First-principles data

## Ba₇Sb₃N₂ [I4/mmm, No. 139], at p = 4.5 GPa
DFT (r2SCAN) results
theoretical E_gap: 0.00 eV

## AuAlF₆ [R3̄, No. 148]
DFT (r2SCAN) results
volume: 12.0 Å³ per atom

## In₃AuP₂Te₂ [P4̄m2, No. 115]
N12 results
volume: 28.7 Å³ per atom

## Ca2AlNbO6 [Fm-3m]
hybrid DFT (HSE06) results
density ρ: 4.382 g/cc
average nearest-neighbour interatomic distance: 2.050 Å
cell length a: 7.656 Å
avg. NN distance at the Ca site (12 neighbors): 2.707 Å

## Nb₃B₂ [P4/mbm, No. 127]
r2SCAN+SOC results
E_f: -0.72 eV atom⁻¹

## AgTlSiSe4 [I-4]
DFT-PBEsol results
average electron effective mass: 0.08 m_e

## ZnGaInO₄ [R3m, No. 160]
MACE-MPA-0+D3(BJ) (machine-learned potential) results
volume: 12.0 Å³ per atom

## Ge2AlTaO6 [R-3], R-3 order with 100% unlike pairs
GAM results
average electron effective mass: 1.62 m_e

## Sn₃Ge₂Si₃ [P3m1, No. 156], at p = 1 GPa
hybrid DFT (HSE06) results
theoretical E_gap: 0.00 eV

## ZrCdF₆ [P3̄1c, No. 163]
CAM-B3LYP results
theoretical E_gap: 11.32 eV

## Mo₂W₃Ta₃ [Immm, No. 71]
PET-OMat-S (machine-learned potential) results
G_VRH: 87.51 GPa
polycrystalline Young's modulus (Hill): 234.4 GPa
Hill-averaged Poisson ratio: 0.340
longitudinal sound speed in the polycrystalline material: 4.754 km/s
vt (polycrystal): 2.344 km/s
Debye characteristic temperature from elastic data: 306.1 K

## Hf₂SrBaO₆ [P4/mmm, No. 123]
DFT-PBEsol results
E_f: -3.50 eV atom⁻¹

## Sb2O3 [Pccn], -2.25% uniaxial strain along [001], other dimensions held
HSE06@PBE results
theoretical E_gap: 2.71 eV
expt.: Sb2O3 (Pccn): optical gap 3.32 eV (taking the transition as direct, at an unstated temperature, by diffuse reflectance, on a powder)

## CoNi3 [I4/mmm], on the lattice of PtNi3
r2SCAN+rVV10 results
average DOS within approximately ±0.2 eV of the Fermi level: 1.316 states/eV per atom
spin polarisation in the vicinity of the Fermi level: -77.95 %
max. atomic spin moment ms: 2.165 μ_B
expt.: unstrained CoNi3 (alloy, Fm-3m): ordered moment 1.9 μB (for Co, neutron diffuse scattering)

## Cr4AgHgSe8 [F-43m]
DFT-PBEsol results
volume: 21.3 Å³ per atom

## Ru₂V₃ [P4/mmm, No. 123], -1% equibiaxial strain in (110)
SevenNet-0 (machine-learned potential) results
strain energy Es: 2.221 meV atom⁻¹
average in-plane stress (tensile positive): -2.586 GPa

## L12 Pt₃Mn [Pm3̄m, No. 221], parallel magnetic moments
BEEF-vdW results
max. atomic spin moment ms: 3.887 μ_B
expt.: Pt3Mn (Pm-3m): ordered moment 3.6 μB (for Mn, 77 K, neutron diffraction with magnetization)

## Ag₂Y₃La [P4/mmm, No. 123], uniaxially strained by +1.2% along [110]
BEEF-vdW results
average DOS within approximately ±0.2 eV of the Fermi level: 1.277 states/eV per atom
strain energy Es: 0.733 meV atom⁻¹
uniaxial stress (+ tensile, − compressive): 0.694 GPa

## Al₄V [Im3̄m, No. 229]
MACE-MPA-0 (machine-learned potential) results
bulk modulus: 68 GPa

## Pb₂Hf₃ [P4/mbm, No. 127]
DFT (r2SCAN) results
density ρ: 13.66 g/cc
average nearest-neighbour interatomic distance: 2.914 Å
cell length a: 7.710 Å
c: 3.885 Å
avg. NN distance at the Pb site (9 neighbors): 2.999 Å

## RuIn2 [P4/mmm]
RPA@r2SCAN results
E_f: -0.12 eV atom⁻¹

## scheelite-type NaO4I [I41/a], -0.5% biaxial strain in the (001) plane
DFT-PBEsol results
remark: without LO-TO splitting
maximum zone-center phonon frequency (no LO-TO splitting): 813 cm-1
expt.: unstrained NaO4I (I41/a): highest zone-centre phonon 847.3 cm⁻¹ (powder, 293 K, Raman)

## GaTlCa₂N₂ [P4mm, No. 99]
hybrid DFT (HSE06) results
theoretical E_gap: 0.00 eV

## CuPdV₂ [P4/mmm, No. 123], under +4.5% shear between [001] and [110]
DFT (r2SCAN) results
average DOS within approximately ±0.2 eV of the Fermi level: 0.881 states/eV per atom
average Fermi velocity: 3.226 10⁵ m/s
strain energy Es: 9.797 meV atom⁻¹
shear stress τ: 5.282 GPa

## Ag2HgSiSTe3 [Cm]
DFT-PBEsol results
bulk modulus: 34 GPa

## CoRu₅Ta₂ [P4/mmm, No. 123], -1.5% equibiaxial strain in (100)
DFT (r2SCAN) results
average DOS within approximately ±0.2 eV of the Fermi level: 1.071 states/eV per atom
strain energy Es: 7.775 meV atom⁻¹
average in-plane stress (tensile positive): -5.630 GPa

## FeVAs₂ [Pmc2₁, No. 26], parallel magnetic moments
DFT (r2SCAN) results
remark: doubtful
volume: 14.8 Å³ per atom

## B₂PAs [I4̄2d, No. 122], +1.6% axial strain along [001] at fixed cross-section
GFN1-xTB (tight binding) results
theoretical E_gap: 1.57 eV

## Ni₃PtCuCo₃ [Fmmm, No. 69]
DFT-PBEsol results
volume: 11.2 Å³ per atom

## ZnCu₂CrN [P4/mmm, No. 123], (001) in-plane biaxial strain of -4.5%, no out-of-plane cell relaxation
DFT (r2SCAN) results
remark: doubtful
M_orb for the most magnetic atomic species: -0.015 μ_B
strain energy Es: 58.33 meV atom⁻¹
average in-plane stress (tensile positive): -19.86 GPa

## beta-Co, uniaxially strained by -2% along [001]
PET-OMat-S (machine-learned potential) results
volume: 10.8 Å³ per atom
expt.: unstrained Co (Fm-3m): volume 11.13 Å³/atom (291 K, diffraction)

## beta-cristobalite-type GeO₂ [I4̄2d, No. 122]
Hartree-Fock results
G_VRH: 25.70 GPa
polycrystalline Young's modulus (Hill): 60.29 GPa
C11: 80.25 GPa
C12: -18.58 GPa
C13: 22.77 GPa
expt.: GeO2 (amorphous): Young's modulus 43 GPa; GeO2 (amorphous, vitreous): shear modulus 18.9 GPa (77 K)